DFT results

* LiRu2Nb [#225]: optPBE-vdW volume 14 A^3/atom
* Mg2Sn2Pb4Te3S5 [#1]: HSE06 volume 29 A^3/atom
* AuCuS4 [P2/c]: r2SCAN volume 19 A^3/atom
* BeNaP [#194]: PBEsol volume 17 A^3/atom
* Bi2ZnF8 [#12]: PET-MAD-S 1.6 (machine-learned potential) volume 14 A^3/atom
* Ag3Sc2 [#139]: r2SCAN volume 19 A^3/atom
* In2Pd2RuMg3Ge [#38]: PBEsol volume 17 A^3/atom
* PtNiSi4 [#123]: PBEsol volume 15 A^3/atom
* Ti2Ge [#140]: MACE-MPA-0 (machine-learned potential) volume 16 A^3/atom
* Ba2H3I [#164]: PET-OMAD-S (machine-learned potential) volume 23 A^3/atom
* beta-InSe: rev-vdW-DF2 volume 30 A^3/atom
* DyLiRb2Br6 [#123]: PBEsol volume 32 A^3/atom; vs experimental value: DyLiRb2Br6 (I4/mmm): volume 32.70 Å³/atom (diffraction)
* Ca4AsP7 [Cm]: r2SCAN volume 21 A^3/atom
* WSe3 [#63]: GFN1-xTB (tight binding) volume 23 A^3/atom
* Cd2MgTe3 [#9]: PET-MAD-S 1.6 (machine-learned potential) volume 35 A^3/atom
* Ag3BiTe4 [Pmn21]: PBEsol volume 32 A^3/atom